DFT results

B2 TiNi [Pm-3m] was studied in MACE-MPA-0 (machine-learned potential), where its volume per atom equals 13.7 Å³/atom. Experimentally, TiNi (P21/m) has a volume of 13.64 Å³/atom (diffraction). Within DFT (LDA), SnZnO3 [R3m] (biaxially strained by +2.4% in the (0001) plane) (remark: without LO-TO splitting) is found to have a highest phonon wavenumber at q = 0 (without LO–TO splitting) of 574 cm^-1. NiKPS4 [P4_2/mnm] (biaxially strained by +3% in the (001) plane) was studied in DFT (r2SCAN), where its average electron effective mass equals 1.26 m_e. Na2Li4V2O7 [C2] was studied in DFT (r2SCAN), where its magnetic moment equals 0.00 Bohr magnetons per atom. Within DFT (PBE), WN [P6_3/mmc] is found to have a mass density of 16.04 g/cc, a mean distance to the closest neighbouring atom of 2.196 angstrom, a lattice constant a of 2.854 angstrom, a c-axis length of 5.808 angstrom and a shortest interatomic distance involving W of 2.196 angstrom. Experiment gives WN (phase not stated) a density of 15940 kg/m³. InCuSSe [R3m] (-1% uniaxial deformation along [11-20]) was studied in DFT (PBE), where its energy relative to the unstrained structure equals 0.539 meV/atom and its uniaxial stress (tension positive) equals -0.676 GPa. Within DFT (PBEsol), Ga2TeSe [R-3m] (biaxially strained by +2% in the (11-20) plane) is found to have a volume per atom of 22.7 Å³/atom. A two-dimensional structure of InNaI4 was studied in RPBE, where its VBM depth below vacuum equals 6.42 eV. AlGaNP [P3m1] was studied in SevenNet-l3i5 (machine-learned potential), where its elastic modulus C44 equals 37.90 GPa, its isotropic Poisson ratio (VRH) equals 0.329, its Vickers hardness predicted by an empirical model equals 5.585 GPa, its polycrystalline P-wave velocity equals 6.179 km/s, its S-wave velocity of the polycrystalline material equals 3.120 km/s and its ΘD (elastic) equals 417.9 K. Ti3Nb3Al2C4 [P-3m1] was studied in DFT (PBE), where its electronic DOS in a window of about ±0.4 eV centered on the Fermi energy equals 0.320 states/eV per atom. Within PBE+U, Fe4NiCrO8 [Imm2] is found to have a ΔHf of -1.62 eV per atom. GaRu2Al [Fm-3m] was studied in PET-OMat-S (machine-learned potential), where its VRH shear modulus G equals 91.53 GPa, its E_VRH equals 237.9 GPa, its elastic modulus C11 equals 284.9 GPa, its elastic modulus C12 equals 154.1 GPa, its elastic modulus C44 equals 114.7 GPa and its isotropic Poisson ratio (VRH) equals 0.299.